At the rVV10 level, PtNO2F6 (Cmmm) (at 6 GPa) shows a mean atomic volume of 11.2 Å³ per atom.
In the lab, MgTe (P63mc) shows a volume of 33.00 Å³/atom (diffraction). According to r²SCAN+D4, MgTe (R-3m, no. 166) has a mean atomic volume of 33.4 Å³ per atom.
At the DFT-PBEsol level, ScInTe2 (P63/mmc) shows a mean atomic volume of 29.0 Å³ per atom.
Experiment gives O3SiSr (C2/c) at ambient pressure a volume of 14.87 Å³/atom (293 K, diffraction). At the hybrid DFT (HSE06) level, O3SiSr (Pm-3m, no. 221) (at 5 GPa) shows a mean atomic volume of 9.5 Å³ per atom.
At the HSE06+D3(BJ) level, MoS2Se2Sn (P-6m2, no. 187) shows a mean atomic volume of 20.0 Å³ per atom.
According to DFT (r2SCAN), ordered K0.5Na1.5O (P-4m2, no. 115) has a mean atomic volume of 15.9 Å³ per atom.
According to DFT-PBEsol, HfOTiZr (Immm, no. 71) has a mean atomic volume of 15.6 Å³ per atom.
According to DFT-PBEsol, GaLaRh (C2/m, no. 12) has a mean atomic volume of 20.7 Å³ per atom.
In the lab, Li3O4Ta (C2/c) shows a volume of 9.43 Å³/atom (293 K, diffraction). At the PET-OMat-S (machine-learned potential) level, Li3O4Ta (I-42m, no. 121) shows a mean atomic volume of 11.8 Å³ per atom.
According to DFT (LDA), IrRh (R-3m, no. 166) has a mean atomic volume of 13.6 Å³ per atom.
At the DFT-PBEsol level, Mg3NiPd2 (P4/mmm, no. 123) shows a mean atomic volume of 14.9 Å³ per atom.
Experiment gives BaNiO3 (P63/mmc) a volume of 13.20 Å³/atom (diffraction). At the vdW-DF-C09 level, 2H-BaNiO3 shows a mean atomic volume of 12.9 Å³ per atom.
According to DFT (r2SCAN), Mn2RuC6As6 (P-31m) has a mean atomic volume of 22.0 Å³ per atom.
At the DFT-PBEsol level, AgNb (P4/nmm, no. 129) shows a mean atomic volume of 17.0 Å³ per atom.
At the HSE03+SOC level, C2Ge3Pb3 (Cm, no. 8) shows a mean atomic volume of 21.8 Å³ per atom.
At the PET-OMAD-S+D3(BJ) (machine-learned potential) level, GeSiC2 (P-6m2) (at 4.5 GPa) shows a mean atomic volume of 12.6 Å³ per atom.
According to DFT-PBEsol, Ge2Pd (Pnnm, no. 58) has a mean atomic volume of 17.3 Å³ per atom.
According to AM05, ordered Zn0.5Cd0.5S (P-4m2, no. 115) has a mean atomic volume of 22.3 Å³ per atom.
According to mBEEF, Mg3ZnO4 (P3m1) (+1.5% biaxial strain in the (0001) plane) has a mean atomic volume of 12.1 Å³ per atom.
According to r²SCAN+D3(BJ)-ATM, Cl2V (C2/m, no. 12) has a mean atomic volume of 21.3 Å³ per atom.
According to MS-PBEl, BaBi2Hf (R-3m, no. 166) (-1% biaxial strain in the (0001) plane) has a mean atomic volume of 33.5 Å³ per atom.
According to DFT (r2SCAN), CNb3 (Immm, no. 71) has a mean atomic volume of 15.5 Å³ per atom.
In experiments on unstrained GePtZr (Pnma), the volume is 16.91 Å³/atom (295 K, diffraction). According to r²SCAN-L, GePtZr (F-43m, no. 216) (-3% biaxial strain in the (001) plane) has a mean atomic volume of 19.4 Å³ per atom.
At the PET-MAD-S 1.6 (machine-learned potential) level, Al4Sb3As (R-3m) (at 4.5 GPa) shows a mean atomic volume of 20.9 Å³ per atom.
Experiment gives RhGa (Pm-3m) a volume of 13.55 Å³/atom (diffraction). According to HSE12s, B2 RhGa (Pm-3m) has a mean atomic volume of 13.4 Å³ per atom.
At the r²SCAN+rVV10 level, Hf2NbSe8Sn (P3m1, no. 156) shows a mean atomic volume of 24.7 Å³ per atom.
Experiment gives BaGa4 (I4/mmm) a volume of 22.48 Å³/atom (diffraction). At the hybrid DFT (HSE06) level, BaGa4 (I4/mmm, no. 139) shows a mean atomic volume of 22.6 Å³ per atom.
In experiments on unstrained Pb2Y (Cmcm), the volume is 27.77 Å³/atom (diffraction). According to DFT-PBEsol, Pb2Y (Cmcm, no. 63) (+1.5% biaxial strain in the (100) plane) has a mean atomic volume of 28.0 Å³ per atom.
According to hybrid DFT (HSE06), Ag5Cu (Pmmm) has a mean atomic volume of 16.8 Å³ per atom.
According to HSEsol, VRuCuZn (F-43m) (remark: doubtful) has a mean atomic volume of 12.9 Å³ per atom.
According to SCAN+rVV10, LaPPd (F-43m, no. 216) has a mean atomic volume of 22.6 Å³ per atom.
At the BLYP level, SrGaAlS4 (P4/nbm) shows a mean atomic volume of 26.0 Å³ per atom.